First-principles data

Ni3Ir3ZrHf (Pmmm) (2/2 superlattice) was studied in PBEsol, where its formation energy from the elements equals -0.6 eV atom⁻¹.
Within PBEsol, GaAuHf (F-43m) (remark: doubtful) is found to have a mean electronic dielectric constant ε∞ of 20.56 and a polarization-averaged long-wavelength refractive index of 4.534.
Cu3Ag3Sn2 (Pmm2) (1 + 1 superlattice) was studied in HSE06 (remark: doubtful: it includes the strain energy of another functional's geometry), where its formation energy from the elements equals 0.0 eV atom⁻¹.
In the lab, AuNi4Sc (F-43m) shows a = 6.828 Å (MgSnCu4 type, X-ray powder diffraction). AuNi4Sc (F-43m) was studied in r²SCAN, where its volumetric mass density equals 10.25 g/cc, its mean distance to the closest neighbouring atom equals 2.523 Å, its cell parameter a equals 6.760 Å and its mean bond length at the Au site for 16-fold coordination equals 2.833 Å.
Ag2V (C2/m) was studied in MS-B86bl, where its average DOS within approximately ±0.4 eV of the Fermi level equals 0.632 states/eV per atom.
MgAt2 (I-42d) was studied in HSE06, where its atomic volume equals 48 A^3/atom.
Within r²SCAN, PbSnSb2O4ICl (Amm2) (1/1 superlattice) is found to have an atomic volume of 21 A^3/atom.
CsAg2BrCl2 (Cmcm) was studied in r²SCAN, where its cell parameter a equals 9.865 Å, its cell length b equals 13.47 Å, its unit-cell parameter c equals 5.770 Å, its volumetric mass density equals 4.325 g/cc, its mean distance to the closest neighbouring atom equals 2.771 Å and its mean bond length at the Cl site for 2-fold coordination equals 2.539 Å.
When Ag (Fm-3m) is measured, the Young's modulus is 83 GPa (bulk reference value). When Ag (fcc, Fm-3m) is measured, the shear modulus is 30.3 GPa. hcp silver was studied in PBEsol, where its average DOS within approximately ±0.4 eV of the Fermi level equals 0.276 states/eV per atom, its shear modulus (VRH average) equals 35.39 GPa, its modulus of elasticity (Hill average) equals 96.50 GPa, its C11 equals 168.5 GPa, its C12 equals 103.4 GPa and its C13 equals 80.52 GPa.
Within optPBE-vdW, Cu2SnIn (P-6m2) (1/1 superlattice) is found to have an average DOS within approximately ±0.4 eV of the Fermi level of 0.349 states/eV per atom.
Within HSE06+D3, a 2D sheet of ZnPbSeTe (bilayer, one layer rotated by 180°, Se at the hollow site) is found to have a cell parameter a of 4.268 Å, a mean distance to the closest neighbouring atom of 2.683 Å, a vertical distance between the top and bottom atoms of 13.13 Å and a center-to-center interlayer distance of 8.159 Å.
SnSrN2 (I-42d) was studied in HSE06, where its hole effective mass (harmonic mean over directions) equals 0.814 mₑ.
Within PET-MAD-S 1.6 (machine-learned potential), IrIn2Sn2 (P4/nbm) (2 + 2 superlattice) is found to have an atomic volume of 24 A^3/atom.
NbMoW6 (Pmmm) (1 + 1 superlattice) was studied in r²SCAN, where its mean bond length at the Mo site for 8-fold coordination equals 2.747 Å.
monoclinic Cu2GeS3 (Cc) was studied in PBEsol, where its mean bond length at the Ge site for 4-fold coordination equals 2.280 Å.
Within PBEsol, Co2Rh2RuAg (Pm) (2/2 superlattice) is found to have a volumetric mass density of 11.26 g/cc, a mean distance to the closest neighbouring atom of 2.536 Å, a cell parameter a of 7.350 Å, a cell length b of 2.661 Å, a unit-cell parameter c of 8.034 Å and a conventional-cell β of 90.50 °.
GaInAg2O4 (P2/c) (2/2 superlattice) was studied in r²SCAN, where its atomic volume equals 13 A^3/atom.
When BaTiO3 (P4mm) is measured, the volume is 12.85 Å³/atom (diffraction). tetragonal barium titanate was studied in MS2 (remark: doubtful), where its atomic volume equals 13 A^3/atom.
BaCaAu6Ga2 (P4mm) (2 + 2 superlattice) was studied in PBEsol, where its formation energy from the elements equals -0.5 eV atom⁻¹.
Within HSE06, Sr2AgHgBi2 (P3m1) (2 + 2 superlattice) is found to have an average DOS within approximately ±0.4 eV of the Fermi level of 0.165 states/eV per atom.
MgPtAl (P63/mmc) was studied in PET-OMat-S (machine-learned potential), where its C44 equals 32.38 GPa, its maximum zone-centre vibrational frequency of the computational cell equals 328.1 cm⁻¹, its Voigt-Reuss-Hill Poisson ratio ν_VRH equals 0.315, its vL (polycrystal) equals 4.463 km s⁻¹, its polycrystalline transverse sound velocity equals 2.317 km s⁻¹ and its Debye temperature derived from elastic moduli equals 304.2 K.
Within r²SCAN, Ga2WNb2Ta (P4mm) (2/2 superlattice) is found to have a volumetric mass density of 11.45 g/cc, a mean distance to the closest neighbouring atom of 2.794 Å, a cell parameter a of 3.394 Å, a unit-cell parameter c of 17.38 Å, a mean bond length at the Ta site for 10-fold coordination of 2.842 Å and a mean bond length at the W site for 10-fold coordination of 2.797 Å.
Within HSE06, Al4In2YGd (P4/mmm) (1/1 superlattice) is found to have a net spin moment of 0.9 μB per atom.
Within PBEsol, GaInZn2Ag2 (Pm) is found to have an atomic volume of 17 A^3/atom.